First-principles data

crystal, space group, case, observed, theory, result
BaSr₃Co₂Pd₂N₂, "Fmmm, No. 69", +0.5% (010) biaxial strain, -, PBEsol, min. optical phonon freq. at Γ (imag. as negative) -34.33 1/cm
gallium tin oxide Ga₄SnO₈, "C2/m, No. 12", -, -, MACE-MPA-0 (machine-learned potential), min. optical phonon freq. at Γ (imag. as negative) 95.29 1/cm
rubidium lithium zinc selenide RbLiZnSe₂, "I4̄m2, No. 119", -, -, SevenNet-0 (machine-learned potential), min. optical phonon freq. at Γ (imag. as negative) 40.46 1/cm
Sn₃NO₄F₃, "R3, No. 146", -, -, r2SCAN, "min. optical phonon freq. at Γ (imag. as negative) 47.47 1/cm; orientationally averaged electronic relative permittivity εr,∞ 3.425; polarization-averaged long-wavelength refractive index 1.851"
Sb₂AlNAs₂, "P3m1, No. 156", -, -, PET-OMAD-S (machine-learned potential), min. optical phonon freq. at Γ (imag. as negative) 20.63 1/cm
ordered GaP₀.₈Sb₀.₂, "I4̄, No. 82", -, -, GFN1-xTB (tight binding), min. optical phonon freq. at Γ (imag. as negative) 74.01 1/cm
gamma-trigermanium tetranitride, "Fd3̄m, No. 227", P = 2.5 GPa, Ge3N4 (Fd-3m) at ambient pressure: refractive index = 2.4 (Brillouin scattering combined with laser ultrasonics), r2SCAN, "min. optical phonon freq. at Γ (imag. as negative) 157.0 1/cm; orientationally averaged electronic relative permittivity εr,∞ 6.239; polarization-averaged long-wavelength refractive index 2.498; birefringence Δn (ne − no) 0.000"
In₄SbPBi₂, "I4̄, No. 82", +3% (001) biaxial strain, -, BLYP, min. optical phonon freq. at Γ (imag. as negative) 34.30 1/cm
RuCuSn intermetallic, "P4/nmm, No. 129", -, -, PBEsol, min. optical phonon freq. at Γ (imag. as negative) 72.19 1/cm
hafnium zinc tin nitride Hf₄ZnSnN₂, "P6̄m2, No. 187", -, -, PBEsol, min. optical phonon freq. at Γ (imag. as negative) 50.56 1/cm; phonon-limited basal-plane resistivity at 300 K 20.88 uOhm cm; e-ph resistivity at 300 K (I ∥ c) 110.6 uOhm cm; electron-phonon coupling constant λ 0.336; electron mean free path at 300 K 6.836 nm
Al2Se2S, Cm, -, -, r2SCAN+D3(BJ), min. optical phonon freq. at Γ (imag. as negative) 57.58 1/cm
lanthanum cobalt boride LaCo₂B₂, "I4/mmm, No. 139", -3% (001) biaxial strain, -, BEEF-vdW, min. optical phonon freq. at Γ (imag. as negative) 123.9 1/cm
Cd3Zn2S3Se2, R3m, -, -, PET-OMat-S (machine-learned potential), min. optical phonon freq. at Γ (imag. as negative) 30.00 1/cm
BCl3, P63/m, at 4 GPa, -, PBEsol+D3, min. optical phonon freq. at Γ (imag. as negative) 78.70 1/cm
HfNbRuZn intermetallic, "I4/mmm, No. 139", strained +2.25% in shear between [001] and [110], -, r2SCAN, min. optical phonon freq. at Γ (imag. as negative) 97.30 1/cm
vanadium boride V₃B₄, "Immm, No. 71", "+2% strain along the [100] axis, no transverse cell relaxation", -, PET-OMat-S (machine-learned potential), min. optical phonon freq. at Γ (imag. as negative) 235.8 1/cm
hafnium zinc nitride Hf₂ZnN, "P6₃/mmc, No. 194", -, -, PBEsol, min. optical phonon freq. at Γ (imag. as negative) 47.72 1/cm
WNi6Zn, P4/mmm, -, -, PBEsol, min. optical phonon freq. at Γ (imag. as negative) 136.5 1/cm
CoAuCu intermetallic, "P3m1, No. 156", +2% (112̄0) biaxial strain, -, EAM (force field), min. optical phonon freq. at Γ (imag. as negative) 63.46 1/cm
indium gallium aluminum phosphide InGa₂Al₃P₆, "P4̄m2, No. 115", -, -, r2SCAN, "min. optical phonon freq. at Γ (imag. as negative) 64.93 1/cm; average κL at 300 K 32.77 W m-1 K-1; in-plane (⊥ c) lattice thermal conductivity at 300 K 38.98 W m-1 K-1; c-axis lattice thermal conductivity at 300 K 20.35 W m-1 K-1; mean phonon thermal conductivity κph at 300 K, excluding phonon-isotope scattering 33.30 W m-1 K-1"
cadmium lead fluoride CdPbF₆, "R3̄, No. 148", +3% (0001) biaxial strain, -, PBEsol, min. optical phonon freq. at Γ (imag. as negative) 82.75 1/cm
SrLa2ZrO6, R3, -, -, SevenNet-l3i5 (machine-learned potential), min. optical phonon freq. at Γ (imag. as negative) 103.5 1/cm
Ag₂ZnSiO₄, "I4̄2m, No. 121", -, -, PBEsol, min. optical phonon freq. at Γ (imag. as negative) -26.91 1/cm
nickel germanide Ni₃Ge, "P6₃/mmc, No. 194", +1.2% uniaxial strain parallel to [11̄00], -, PBEsol, min. optical phonon freq. at Γ (imag. as negative) 44.13 1/cm